DFT results

Sc4TaN5 (space group P63/mmc), (10-12) surface
functional: DFT (r2SCAN)
work function: 3.36 eV

As1 Cu1 Hf1 Si1 (space group P4/nmm), (111) face
functional: DFT (r2SCAN)
work function: 4.37 eV

Co2 La9 Pb3 (space group P-3m1), (01-12) face, spin-restricted
functional: DFT (r2SCAN)
work function: 2.41 eV

Ga2 Nb3 (space group P4/mbm), (221) face
functional: DFT (r2SCAN)
work function: 4.36 eV

HoAu3Ga7 (space group R-3c), (10-14) surface
functional: r2SCAN+rVV10
work function: 4.45 eV

Ca1 Cd1 Pt1 (space group Pnma), (100) face
functional: DFT (r2SCAN)
work function: 2.81 eV

La2 Tc2 U1 (space group P4/mbm), (001) face
functional: r2SCAN+rVV10
work function: 2.72 eV

HoMn2 (space group P63/mmc), (0001) surface
functional: DFT (r2SCAN)
work function: 2.91 eV

1T-TiTe2, (0001) face
functional: r2SCAN+rVV10
work function: 5.03 eV
expt.: TiTe2 (1T-CdI2 type, P-3m1): work function 5.5 eV ((001) face, very-low-energy electron diffraction)

Mg2 N1 Sc6 (space group Fm-3m), (111) face
functional: DFT (r2SCAN)
work function: 4.02 eV

cubic FeGe, (201) face
functional: DFT (r2SCAN)
work function: 4.47 eV

La3MgBi5 (space group P63/mcm), (30-34) surface
functional: r2SCAN+rVV10
work function: 3.96 eV

La3 Pd1 Rh1 (space group P2_1/c), (011) face
functional: DFT (r2SCAN)
work function: 2.62 eV

Sr2Au3As (space group Fmmm), (111) surface
functional: DFT (r2SCAN)
work function: 3.59 eV

Gd1 La2 Si2 (space group P4/mbm), (101) face
functional: DFT (r2SCAN)
work function: 3.02 eV

Co4 Fe5 Ge1 (space group C2/m), (101) face
functional: DFT (r2SCAN)
work function: 4.83 eV

Hf1 Ir3 (space group Pm-3m), (111) face
functional: DFT (r2SCAN)
work function: 4.79 eV

A15 V3Pt (space group Pm-3n), (210) face
functional: DFT (r2SCAN)
work function: 4.30 eV

Cu4 Sr3 Zn4 (space group Immm), (107) face
functional: DFT (r2SCAN)
work function: 3.11 eV

C1 Sn1 Y3 (space group Pm-3m), (210) face
functional: DFT (r2SCAN)
work function: 3.14 eV

B2 Ti2 W1 (space group P4/mbm), (201) face
functional: DFT (r2SCAN)
work function: 4.32 eV

Bi1 Hg8 (space group P-1), (101) face
functional: r2SCAN+rVV10
work function: 4.32 eV

GdB (space group Cmcm), (010) surface
functional: DFT (r2SCAN)
work function: 3.71 eV

tsumoite (BiTe), (0001) face
functional: r2SCAN+rVV10
work function: 4.63 eV

Co3Ni8 (space group C2/m), (010) surface
functional: DFT (r2SCAN)
work function: 4.79 eV

Pr1 Re4 Si2 (space group Cmmm), (010) face
functional: DFT-PBEsol
work function: 2.37 eV

NdNiSi2 (space group Cmcm), (110) surface, no spin
functional: DFT (r2SCAN)
work function: 2.97 eV

Fe8In2Sn (space group C2/m), (20-1) surface
functional: DFT (r2SCAN)
work function: 4.49 eV

N4 Ti2 Y3 (space group C2/m), (201) face
functional: DFT (r2SCAN)
work function: 2.72 eV

Y6C2N (space group C2/m), (20-1) surface
functional: DFT (r2SCAN)
work function: 3.77 eV

Hf2TiN (space group Immm), (001) surface
functional: DFT (r2SCAN)
work function: 3.42 eV

AlB2-type ZrB2 (space group P6/mmm), (11-20) face
functional: DFT (r2SCAN)
work function: 4.02 eV
expt.: ZrB2 (P6/mmm): work function 3.69 eV (extrapolated to 0 K from linear high-temperature dependence)